First-principles data

| Crystal | Symmetry | Theory | Shear modulus [GPa] | Young's modulus [GPa] | experiment |
|---|---|---|---|---|---|
| PtCrSbO6 | P21 | r2SCAN+U | 111 | 285 | - |
| Rh₂Nb | Cmmm | r²SCAN | 107 | 283 | - |
| Sc₆S₅ | C2/m | r²SCAN | 52 | 133 | - |
| Cu₂BaS₂ | I4₁/amd | r²SCAN | 12 | 34 | - |
| Mo₅Ge₃ | I4/mcm | r²SCAN | 106 | 276 | - |
| In₂Pd₂La | P2₁/m | r²SCAN | 14 | 40 | - |
| HAsO2 | Pna21 | r2SCAN+rVV10 | 10 | 26 | - |
| C54 TiGe2 | Fddd | PBEsol | 94 | 225 | - |
| MgNi4As2 | P42/mnm | PBEsol | 43 | 119 | - |
| CrAl3 | I4/mmm | r²SCAN | 90 | 208 | - |
| TiCr₂S₄ | C2/m | r²SCAN | 55 | 133 | - |
| HoGeSi | Cmcm | r²SCAN | 54 | 133 | - |
| orthorhombic barium metaniobate | C222₁ | r²SCAN | 59 | 148 | - |
| Ba2PaO4 | Pbam | r²SCAN | 44 | 113 | - |
| thorium dodecaboride (ThB₁₂) | Fm-3m | r²SCAN | 221 | 504 | - |
| SnCdLi₂S₄ | Pmn2₁ | r2SCAN+rVV10 | 16 | 42 | - |
| akimotoite (MgSiO3) | R-3 | r²SCAN | 134 | 332 | shear modulus = 132 GPa (single crystal, Brillouin spectroscopy at room conditions); MgSiO3 (phase not stated): Young's modulus = 90 GPa (ceramic) |
| Mn₂VGe₃ | Cmmm | r²SCAN | 71 | 168 | - |
| Zn₇Ag₆ | I4/mmm | PBEsol | 26 | 73 | - |
| CuWTi | P4/nmm | r²SCAN | 90 | 234 | - |
| BeZn₄S₅ | I-4 | r²SCAN | 41 | 105 | - |
| Zr5Al3 | I4/mcm | r²SCAN | 58 | 147 | - |
| PtAgAsS₂ | Cmc2₁ | r2SCAN+rVV10 | 23 | 63 | - |
| BaRu2Ge2 | Fddd | r²SCAN | 39 | 104 | - |
| Ti₄CN₃ | Pm-3m | r²SCAN | 210 | 507 | - |
| barium aluminosilicate (BaAl₂Si₂O₈) | P-3 | r²SCAN | 38 | 100 | BaAl2Si2O8 (celsian, C2/c): Young's modulus = 100 GPa (298 K, flexure modulus) |
| CdSb2 | I4122 | r2SCAN+rVV10 | 16 | 42 | - |
| TaTi₃C | C2/m | r²SCAN | 61 | 162 | - |
| Sr5Ge2Bi | I4/mcm | r²SCAN | 25 | 61 | - |
| Sc₅GeTe₄ | I4/m | r²SCAN | 38 | 95 | - |
| CoSbTe | P2/m | r2SCAN+rVV10 | 68 | 166 | - |
| Zr₂PS₂ | R-3m | r²SCAN | 24 | 58 | - |